DFT results

formula, space group, functional, result
NaU2Hf4P7, P-6m2, "the Hubbard-I limit (on PBEsol, with multiplets scaled as the lanthanides' are)", "f ion's valence in the Hubbard-I limit 4; energy to bring an electron from the filled bands into the f shell, in the Hubbard-I limit 0.1 eV"
Eu2MoO6, C2/c, "the Hubbard-I limit (on PBEsol, with multiplets scaled to measurement)", "f ion's valence in the Hubbard-I limit 3; energy to bring an electron from the filled bands into the f shell, in the Hubbard-I limit 3.3 eV"
Eu3Al2Si3O12, Ia-3d, "the Hubbard-I limit (on PBEsol, with multiplets scaled to measurement)", f ion's valence in the Hubbard-I limit 2
CsNdTe2, R-3m, "the Hubbard-I limit (on PBEsol, with multiplets scaled to measurement)", "f ion's valence in the Hubbard-I limit 3; energy to bring an electron from the filled bands into the f shell, in the Hubbard-I limit 2.7 eV"
CeOsSi, P4/nmm, "the Hubbard-I limit (on PBEsol, with multiplets scaled to measurement)", "f ion's valence in the Hubbard-I limit 3; energy to bring an electron from the filled bands into the f shell, in the Hubbard-I limit 3.9 eV"
GdB3O6, R3, "the Hubbard-I limit (on PBEsol, with multiplets scaled to measurement)", "f ion's valence in the Hubbard-I limit 3; energy to bring an electron from the filled bands into the f shell, in the Hubbard-I limit 7.4 eV"
samarium oxyiodide, P4/nmm, "the Hubbard-I limit (on PBEsol, with multiplets scaled to measurement)", "f ion's valence in the Hubbard-I limit 3; energy to bring an electron from the filled bands into the f shell, in the Hubbard-I limit 3.7 eV"
Dy2O2(CN2), P-3m1, "the Hubbard-I limit (on PBEsol, with multiplets scaled to measurement)", "f ion's valence in the Hubbard-I limit 3; energy to bring an electron from the filled bands into the f shell, in the Hubbard-I limit 5.6 eV"